Simulation summary

Within DFT-r2SCAN, L12-ordered Fe3Pt is found to have a largest site-resolved magnetic moment of 3.11 μ_B, a spontaneous magnetization of 2.08 T, an abs(P(E_F)) of 77 % and an energy gain of the FM state over the most stable alternative spin configuration of 118 meV per magnetic atom. In the lab, it shows an ordered moment of 2.7 μB (ordered fcc, for Fe) and a saturation moment per atom of 2.15 μB.